Computed values

Task: estimate the HSE06@PBE result for h-BN in P6₃/mmc (-1.5% biaxial strain in the (0001) plane).
Answer: computed electronic band gap 4.96 eV
Experimentally, unstrained BN (hexagonal, P63/mmc) has a band gap of 6.4 eV (approximate).

Q: What does HSE06@PBE give for Li8SnO6 in R-3 (at 9 GPa)?
A: The computed electronic band gap is 6.42 eV.

Q: What does GW (G₀W₀@PBE) give for Li₃N (lithium nitride) in P6/mmm (+3% biaxial strain in the (10-10) plane)?
A: The computed electronic band gap is 1.58 eV.
Measurements on unstrained Li3N (P6/mmm) find a band gap of 2.2 eV (300 K).

Task: estimate the PBEsol result for Pb3GeTe4 in P4/mmm.
Answer: computed electronic band gap 0.42 eV

Task: estimate the WC result for B₂Be₃O₆ in P4₂/mnm (-3% uniaxial strain along [100]).
Answer: computed electronic band gap 7.59 eV

Task: estimate the PBEsol0 result for cubic HfO₃Pb (at 4 GPa, started as Pm-3m).
Answer: computed electronic band gap 4.13 eV
Measurements on HfO3Pb (perovskite, Pbam) at ambient pressure find a band gap of 3.4 eV (optical measurement).

Q: What does HSE06 give for AsGa₂P in P3m1?
A: The computed electronic band gap is 1.35 eV.
In the lab, AsGa2P (alloy, F-43m) shows a band gap of 2.0 eV (300 K).

Q: What does r2SCAN give for W₃MoS₈ (tungsten molybdenum sulfide) in P-6m2 (-4.5% biaxial strain in the (0001) plane, other dimensions held)?
A: The computed electronic band gap is 0.98 eV.
Measurements on Mo0.25W0.75S2 (alloy, P63/mmc) find a band gap of 2.27 eV (1 layer, 300 K, scanning tunnelling spectroscopy).

Q: What does HSE06 give for zinc-blende InP in F-43m?
A: The computed electronic band gap is 1.09 eV.
When it is measured, the band gap is 1.34 eV (zincblende, 300 K, direct).

Task: estimate the LDA result for HfZrAs₄ (hafnium zirconium arsenide) in Pmn2₁.
Answer: computed electronic band gap 0.00 eV

Task: estimate the PBE result for PNbS4 in P-6m2.
Answer: computed electronic band gap 0.00 eV

Task: estimate the HSE06 result for a two-dimensional structure of CaCdCl₄ (calcium cadmium chloride) (-1.5% uniaxial strain in its plane, at right angles to a shortest lattice vector).
Answer: computed electronic band gap 5.53 eV

Q: What does r2SCAN give for LaNi₃B₂ (lanthanum nickel boride) in P6/mmm (on the lattice of LaRh3B2)?
A: The computed electronic band gap is 0.00 eV.

Q: What does revPBE give for Zn₄CdS₅ (zinc cadmium sulfide) in I-4m2?
A: The computed electronic band gap is 2.02 eV.
In the lab, Zn4CdS5 (alloy, F-43m) shows a band gap of 3.25 eV (film, 190 nm, optical absorption).

Q: What does GW (G₀W₀@PBE) give for Sc2InN3 in P-3m1?
A: The computed electronic band gap is 2.04 eV.

Q: What does GW (G₀W₀@PBEsol) give for zinc-blende CdSe in F-43m?
A: The computed electronic band gap is 1.22 eV.
When it is measured, the band gap is 1.7 eV (sphalerite, 300 K, direct).

Task: estimate the GLLB-SC result for 19H-CSi (+1% biaxial strain in the (10-10) plane, other dimensions held).
Answer: computed electronic band gap 3.18 eV
When unstrained CSi (6H, P63mc) is measured, the band gap is 3.03 eV.

Task: estimate the PBE result for NbMoN2 in P-3m1 (-1.2% biaxial strain in the (10-10) plane).
Answer: computed electronic band gap 0.00 eV

Q: What does PBEsol give for Ru₃Rh intermetallic in Pm-3m?
A: The computed electronic band gap is 0.00 eV.

Task: estimate the PBEsol result for tetragonal PbTiO3 in P4mm (at 8 GPa).
Answer: computed electronic band gap 1.52 eV

Task: estimate the r2SCAN result for MgPbZr₂S₆ (magnesium lead zirconium sulfide) in Pmm2.
Answer: computed electronic band gap 1.83 eV

Q: What does HSE06@PBE give for Li2TaNbO6 in R-3?
A: The computed electronic band gap is 4.72 eV.

Task: estimate the LDA result for Ga3AlAs4 in Pm (+4.5% shear strain between [001] and [100]).
Answer: computed electronic band gap 0.57 eV
In experiments on Ga0.75Al0.25As (alloy, F-43m), the band gap is 1.81 eV (film, 300 K, direct, reflectivity).

Q: What does PBEsol give for InAlSb₂ (indium aluminum antimonide) in Pmn2₁?
A: The computed electronic band gap is 0.47 eV.